DFT results

Task: estimate the r2SCAN+U result for SrNi2(PO4)2 [P-1].
Answer: B0 90 GPa

Task: estimate the r2SCAN+rVV10, from the optical spectrum result for monoclinic SbTe2Se6 [C2/m].
Answer: free-carrier plasma frequency ωp 2.00 eV

Task: estimate the DFT-r2SCAN result for monoclinic Y6C3Te2 [C2/m].
Answer: calculated energy band gap 0.0 eV

Q: What does Boltzmann equation in PBEsol give for Zn3BeTe4 [P-43m] (temperature: 300, grain: 20)?
A: The PBEsol-BTE ⟨κ_lat⟩ at 300 K is 16.45 W m-1 K-1, the PBEsol Boltzmann-transport lattice thermal conductivity κl along the lowest-κ direction at 300 K is 16.45 W m-1 K-1, the ratio of κph in the most conductive direction to that in the least conductive (300 K, Boltzmann equation, PBEsol) is 1.00, the mean relative phonon linewidth at 300 K (BTE, PBEsol) is 0.76 %, the relative contribution of phonon coherences to the lattice thermal conductivity at 300 K (BTE, PBEsol) is 0.79 % and the mean phonon thermal conductivity κph at 300 K and 20 nm grain size from the Boltzmann transport equation with PBEsol force constants is 2.64 W m-1 K-1.

Task: estimate the r2SCAN+rVV10 result for the (011) surface of SrGa2Se2S2 [Fddd].
Answer: surface energy σ 0.6 J m⁻²

Task: estimate the DFT-r2SCAN result for Nb2InB [P63/mmc].
Answer: volume 17 A^3/atom

Q: What does a thermal average over PBEsol's bands (fitted to HSE06's, with spin-orbit coupling) give for MgIn2S4 [Fd-3m]?
A: The conductivity effective mass of holes from the HSE06 band structure is 2.026 m_0.

Q: What does linear response in PBEsol give for Sc4Se3S [Cmmm]?
A: The electron-phonon coupling parameter λel-ph is 0.47.

Task: estimate the QSGW with the vertex result for wolframite-type InTaO4.
Answer: vertex-corrected QSGW band gap 6.54 eV and lowest direct QP bandgap (QSGW incl. vertex correction) 6.74 eV

Q: What does PBEsol, from the optical spectrum give for HfCrSi [Pnma] (wavelength: 555, thickness: 200)?
A: The free-carrier plasma frequency ωp is 2.55 eV.

Task: estimate the DFT-r2SCAN result for the (101) surface of Hf3Al2 [P42/mnm].
Answer: E_vac − EF 4.5 eV

Q: What does DFT-r2SCAN give for hexagonal LaPd5 [P6/mmm]?
A: The volume is 18 A^3/atom.
Experiment gives it a volume of 17.97 Å³/atom (diffraction).

Q: What does Boltzmann equation in r2SCAN give for monoclinic TiGe2O6 [C2/c]?
A: The relative coherence contribution to the lattice thermal conductivity at 300 K (BTE, r2SCAN) is 13.75 %, the highest-to-lowest directional ratio of lattice thermal conductivity κl at 300 K obtained by solving the BTE with r2SCAN force constants is 1.96, the minimum principal component of κph(300 K) from the BTE at the r²SCAN level is 2.48 W m-1 K-1, the ⟨Γ/ω⟩ (phonon BTE, r2SCAN, 300 K) is 2.74 % and the lattice thermal conductivity (κxx + κyy + κzz)/3 at 300 K (r2SCAN, BTE) is 3.36 W m-1 K-1.

Q: What does DFT-HSE06 give for tetragonal Cd3BeS4 [I-42m] (temperature: 300)?
A: The lattice part of the thermal conductivity parallel to c at 300 K (Boltzmann transport theory, HSE06 hybrid DFT) is 6.99 W m-1 K-1.

Task: estimate the GW (G0W0@r2SCAN) result for ErHSe [P-6m2] (start: r²SCAN) (remark: 4f levels left out).
Answer: calculated energy band gap 2.7 eV

Q: What does DFT-r2SCAN give for orthorhombic Mg4HgS5 [Cmc2_1]?
A: The volume is 23 A^3/atom.

Q: What does r2SCAN+U give for NiSb2O4 [P42/mbc]?
A: The maximum local magnetic moment is 1.70 μ_B, the magnetisation μ0M is 0.00 T and the FM stabilisation energy against the most favourable competing order is -6 meV per magnetic atom.

Task: estimate the a fit to the RPA's screening (on r2SCAN's bands) result for orthorhombic Cd4TeSe3 [Pmm2].
Answer: reciprocal screening length 1.16 Å⁻¹

Task: estimate the HSE06, on the structure from r2SCAN, of the electrons alone, at long wavelengths result for GaTiTaO6 [P42nm].
Answer: birefringence Δn calculated with HSE06 0.135 and n_HSE06 2.229

Task: estimate the DFT-r2SCAN result for tetragonal LaC [I4/mmm].
Answer: heat of formation 0.2 eV atom⁻¹

Q: What does DFT-r2SCAN give for tetragonal CaAg2O4 [I4_1/a]?
A: The λ (r2SCAN, electron doping of 0.05 e/atom) is 0.255, the logarithmic moment ω_log of the r2SCAN Eliashberg spectral function at a doping level of 0.05 e⁻/atom is 28.9 meV, the superconducting Tc from an anisotropic r2SCAN calculation with 0.05 extra electrons/atom is 0.0 K and the Tc at 0.05 e/atom electron doping (r2SCAN) is 0.0 K.

Q: What does DFT-r2SCAN give for triclinic Ba2Nb2O7 [P-1]?
A: The G-modulus is 17 GPa and the modulus of elasticity in tension is 45 GPa.

Q: What does derived from AMSET without the carriers' screening of phonons (r2SCAN's bands fitted to HSE06's, with spin-orbit coupling), and from the phonons' Boltzmann equation (r2SCAN) give for monoclinic Cu2Ga2TeSe3 [C2]?
A: The ZT_max (p-type, T = 600 K, κph scaled from 300 K) is 0.315.

Task: estimate the DFT-HSE06 result for α-Bi2Mo3O12.
Answer: net magnetic moment μ 0.0 μ_B/atom